Task: estimate the vdW-DF-C09 result for the (001) facet of AsBeLi (space group P4/nmm, #129) (film 6.1 angstroms in thickness).
Answer: calculated smallest direct gap 1.568 eV

Task: estimate the PBE0@PBE result for the (110) facet of tetragonal AgGaS₂ (film 14.0 angstroms in thickness).
Answer: calculated smallest direct gap 3.425 eV
In the lab, bulk AgGaS2 (I-42d) shows a band gap of 2.58 eV.

Q: What does SCAN give for the (010) facet of O₄SiTi (space group Pmc2₁, #26) (film 15.3 angstroms in thickness)?
A: The calculated smallest direct gap is 3.473 eV.

Q: What does DFT-PBEsol give for the (100) facet of ordered HgSe₀.₈Te₀.₂ (space group I4̄m2, #119) (film 4.4 angstroms in thickness)?
A: The calculated smallest direct gap is 0.982 eV.

Task: estimate the PBE0@PBE result for a 2D sheet of ordered Hf₀.₅Zr₀.₅Se₂ (space group C2/m, #12) (2-layer slab).
Answer: calculated smallest direct gap 1.793 eV

Q: What does DFT-r2SCAN give for the (112̄0) facet of AlLa₂O₆Sc (space group R3̄, #148) (film 8.3 angstroms in thickness)?
A: The calculated smallest direct gap is 4.185 eV.

Task: estimate the HSE06@PBE result for the (111) facet of CaCl₂ (space group Fm3̄m, #225) (film 3.8 angstroms in thickness).
Answer: calculated smallest direct gap 6.498 eV
In experiments on bulk CaCl2 (Pnnm), the band gap is 10.5 eV (single crystal, XPS and quantum yield).

Q: What does DFT-PBE give for the (110) facet of NaCl-type BaO (film 9.8 angstroms in thickness)?
A: The calculated smallest direct gap is 1.422 eV.
When bulk BaO (NaCl type, Fm-3m) is measured, the smallest direct gap is 3.98 eV (single crystal, 2 K, direct gap at X point).

Q: What does DFT-PBEsol give for the (112̄0) facet of w-BN (space group P6₃mc, #186) (film 7.6 angstroms in thickness)?
A: The calculated smallest direct gap is 4.162 eV.
Experimentally, BN (hexagonal (layered), P63/mmc) has a smallest direct gap of 6.42 eV (film, 300 K, photocurrent excitation spectroscopy).

Task: estimate the HSE06@PBE result for the (112̄0) facet of trigonal O₂SY₂ (film 7.5 angstroms in thickness).
Answer: calculated smallest direct gap 3.860 eV

Task: estimate the optB88-vdW result for the (112̄0) facet of AgInTe₂ (space group R3̄m, #166) (film 4.2 angstroms in thickness).
Answer: calculated smallest direct gap 1.837 eV
As measured, bulk AgInTe2 (I-42d) has a smallest direct gap of 1.12 eV (300 K, absorption).

Q: What does HSE06@PBE give for the (110) facet of GeTe₄Zr (space group Cmc2₁, #36) (film 3.8 angstroms in thickness)?
A: The calculated smallest direct gap is 2.103 eV.

Q: What does DFT-HSE06 give for wurtzite AlP (space group P6₃mc, #186)?
A: The calculated smallest direct gap is 3.169 eV.
As measured, AlP (cubic, F-43m) has a smallest direct gap of 3.6 eV (4.2 K, at Γ point).

Task: estimate the DFT-PBE result for the (001) facet of orthorhombic CuO₂Sr (film 8.0 angstroms in thickness).
Answer: calculated smallest direct gap 0.598 eV
Measurements on CuO2Sr (Cmcm) find an optical gap of 1.42 eV (roughly, for light polarised along the Cu–O chains, at 300 K, by optical absorption and photoreflectance, on a single crystal).

Q: What does DFT-PBE give for the (001) surface of wulfenite (PbMoO4) (space group I41/a) (9.0 Å film)?
A: The calculated smallest direct gap is 2.667 eV.

Task: estimate the B3LYP result for ordered Hf₀.₂₅Zr₀.₇₅O₂ (space group Immm, #71).
Answer: calculated smallest direct gap 5.553 eV